Computed values

SiGe (space group R3m, #160)
functional: SevenNet-0 (machine-learned potential)
ΔHf: -0.01 eV per atom

In4Se3S (space group P3m1, #156)
functional: PBE+D3(BJ)
volume per atom: 28.6 Å^3/atom

TlAgSe2 (space group P3m1, #156)
functional: PBEsol
volume per atom: 28.5 Å^3/atom
lab value: TlAgSe2 (P-31m): volume 28.01 Å³/atom (diffraction)

PbGaIn10 (space group C2, #5)
functional: PBE
electronic DOS in a window of about ±0.4 eV centered on the Fermi energy: 0.472 states/eV per atom